DFT results

| formula | space group | system | functional | atomic volume [Å^3/atom] | observed |
|---|---|---|---|---|---|
| ZrMn2 | I4/mmm, No. 139 | - | r2SCAN | 14.2 | - |
| Li2MgGeS2Se2 | C2, No. 5 | - | PBEsol | 21.9 | - |
| BeHg3S4 | I-42m | - | PET-OMAD-S (machine-learned potential) | 21.8 | - |
| PtSeTe | P-3m1, No. 164 | [1-100] axis strained uniaxially by -1.5% | BEEF-vdW | 24.3 | - |
| MnCo2In3 | Cmmm, No. 65 | - | SevenNet-l3i5 (machine-learned potential) | 18.3 | - |
| wurtzite CdS | P63mc | +2% uniaxial strain along [0001] | PBEsol | 24.9 | unstrained CdS (P63mc): volume 25.12 Å³/atom (diffraction) |
| CsInBr2 | R-3m, No. 166 | - | HSE06 | 43.4 | - |
| SnS2 | Pbca | - | PET-MAD-S 1.6 (machine-learned potential) | 21.9 | - |
| Zr3SeS2 | R32, No. 155 | - | HSE06 | 18.3 | - |
| W3VGeSi7 | P4mm, No. 99 | - | PBEsol | 13.4 | - |
| In2Ga2S3Se | P3m1, No. 156 | - | LDA | 23.6 | - |
| NbMo4Si | Amm2, No. 38 | [001] axis strained uniaxially by +2% | BEEF-vdW | 15.7 | - |
| IrPt | P4/mmm, No. 123 | - | N12 | 14.6 | - |
| SrPdMnGe2 | F222, No. 22 | - | PET-OMat-S (machine-learned potential) | 19.1 | - |
| Ti2C | R-3m, No. 166 | - | PBEsol | 12.8 | - |
| ScNbO4 | C2/m, No. 12 | - | LDA | 13.1 | - |